L12 scandium trialuminide
functional: PBE
lattice constant a: 4.106 Å
density: 3.019 g/cm³
mean distance to the nearest neighbour: 2.904 Å
shortest distance from Al to its first shell of neighbours: 2.904 Å
longest distance from Al to its first shell of neighbours: 2.904 Å
measured: a = 4.103 Å (L12 ordered cubic, 300 K), density = 3.032 g/cm³ (X-ray density)

Al$_{2}$SbAs (P$\bar{4}$m2)
functional: PBEsol
lattice constant a: 4.190 Å
lattice constant c: 5.926 Å
density: 4.001 g/cm³
mean distance to the nearest neighbour: 2.535 Å